First-principles data

| Crystal | Space group | Case | Method | Remark | Result | lab value |
|---|---|---|---|---|---|---|
| Au5Ag2Cu | C2/m | neutral Ag-on-Au antisite (next to 8 Au and 4 Cu), 32-atom cell | DFT (r2SCAN) | - | mean outward shift of the defect site's first shell of neighbours -0.003 Å; largest shift of a host atom 0.018 Å | - |
| Sc2Rh4ZnSn intermetallic | R-3m | - | PBEsol+DMFT | - | largest lasting moment of a d shell in the paramagnet 0.032 μB; largest instantaneous moment of a d shell 1.147 μB | - |
| Bi2SO6 | C2/c | Te atom occupying a S lattice site (Te_{S}), 1 in 4 | hybrid DFT (HSE06) | - | calculated widest gap near the Fermi level 3.246 eV; calculated gap between filled and empty levels 3.246 eV | - |
| francium indium oxide FrInO2 | I-42d | (110) surface plane, 6.7 Å film | hybrid DFT (HSE06) | - | electron affinity 2.47 eV | - |
| Sr3Sn5 intermetallic | Cmcm | - | DFT (r2SCAN) | - | lattice constant a 10.73 Å; lattice constant b 8.682 Å; lattice constant c 10.91 Å | a = 10.61, b = 8.557, c = 10.892 Å (on the paper's own axes) |
| B2 VRu | - | (110) surface plane, 6.3 Å film | WC | doubtful: it includes the strain energy of another functional's geometry | surface energy 2.60 J/m2 | - |
| In5PAsSb3 | Imm2 | (010) surface, 6.7 Å film | hybrid DFT (HSE06) | - | electron affinity 4.29 eV | - |
| YCu2Al3 intermetallic | P6/mmm | Hg atom occupying an Al lattice site (Hg_{Al}), 1 in 18 | DFT (r2SCAN) | - | density of states within about 0.4 eV of the Fermi level 0.245 states/eV per atom | - |
| Ca2MgHf9N3 | P-3m1 | - | SevenNet-0 (machine-learned potential) | - | shear modulus (Hill average) 68.33 GPa; Young's modulus (Hill average) 178.8 GPa; highest zone-centre vibration of the computed cell 563.9 cm⁻¹; energy of mixing from MgHf3N and CaHf3N in the Pm-3m structure 8.463 meV/atom; Poisson's ratio (Hill average) 0.308; longitudinal speed of sound in a polycrystal 4.934 km/s | - |
| cesium silver gold iodide Cs6Ag3AuI2 | C2 | - | DFT (PBEsol) | - | volume 52.1 Å³/atom | - |
| RhCu3Ga3 intermetallic | P6_3/m | (0001) surface plane, 8.2 Å film | DFT (r2SCAN) | - | surface energy 1.12 J/m2 | - |
| yttrium scandium arsenide Y5Sc3As8 | R-3m | neutral Y vacancy defect (Vac_{Y}) (site 2 of 3), 32-atom cell, from the pure elements | r2SCAN+rVV10 | doubtful: it includes the strain energy of another functional's geometry | formation energy 7.01 eV | - |
| MnP-type iridium monosilicide | - | (110) surface plane, 8.4 Å film | DFT (r2SCAN) | - | surface energy 2.23 J/m2 | - |
| WMo2STeSe4 | Cm | - | hybrid DFT (HSE06) | - | calculated band gap 1.36 eV | - |
| lithium silver scandium selenide LiAgSc2Se4 | I-4 | - | r2SCANh | - | calculated band gap 2.74 eV | - |
| CmCl3 | P6_3/m | (0001) surface plane, 6.2 Å film | DFT (r2SCAN) | - | net magnetic moment 1.75 μB/atom | - |